formula  space group  case  functional  volume [Å3/atom]  measured
tetragonal Ru₂Si₂Tb  I4/mmm, #139  -  PBE  16.8  volume = 16.22 Å³/atom (diffraction)
cubic O₃RbTa  Pm3̄m, #221  -  r2SCANh  13.0  O3RbTa (C2/m): volume = 16.53 Å³/atom (diffraction)
rhombohedral C₂CdO₆Sc  R3̄, #148  -  r2SCAN  12.5  -
rhombohedral PSY₂  R3̄m, #166  -  r2SCAN  22.1  -
orthorhombic GaNiTa  Cmcm, #63  no spin  r2SCAN+rVV10  13.6  -
Rb4Tl4SrO5  I4/mmm  -  r2SCAN+rVV10  26.7  -
rhombohedral I₆Mg₂Pb  R3̄, #148  -  vdW-DF-cx  36.8  -
orthorhombic LiSn₃Ti₅  Cmcm, #63  -  PBE  18.2  -
cubic perovskite CsF₃Mg  -  -  HSE06  14.9  -
C1b MnRhSb  -  -  PBE  18.9  volume = 19.34 Å³/atom (diffraction)
rhombohedral BiBr₂Ca  R3̄m, #166  -  r2SCAN+rVV10  34.5  -
rhombohedral F₆FeTi  R3̄, #148  -  r2SCAN+rVV10  12.5  -
Hg-1234 (Ba₂Ca₃Cu₄HgO₁₀)  -  -  r2SCAN  14.2  -
Mg2PN3  Cc  -  r2SCAN  10.9  Mg2PN3 (Cmc21): volume = 10.87 Å³/atom (diffraction)
orthorhombic O₃Yb₂  Pmma, #51  -  r2SCAN+rVV10  14.0  O3Yb2 (Ia-3): volume = 14.18 Å³/atom (diffraction)
orthorhombic AgHSe  Ama2, #40  -  r2SCAN  20.1  -